zinc-blende GaSb in F-43m was studied in HSE06, where its ΔHf equals -0.3 eV per atom. When GaSb (F-43m) is measured, the formation enthalpy is -41.9 kJ/mol. kesterite-type copper magnesium tin selenide was studied in r²SCANh, where its ΔHf equals -0.7 eV per atom. tetrapotassium pyrophosphate (K4P2O7) in P6_3/mmc was studied in r²SCAN, where its ΔHf equals -2.4 eV per atom. In experiments on K4P2O7 (phase not stated), the formation enthalpy is -3202 kJ/mol. Within r²SCAN+rVV10, CuHg2Te3 in Imm2 is found to have a ΔHf of -0.1 eV per atom.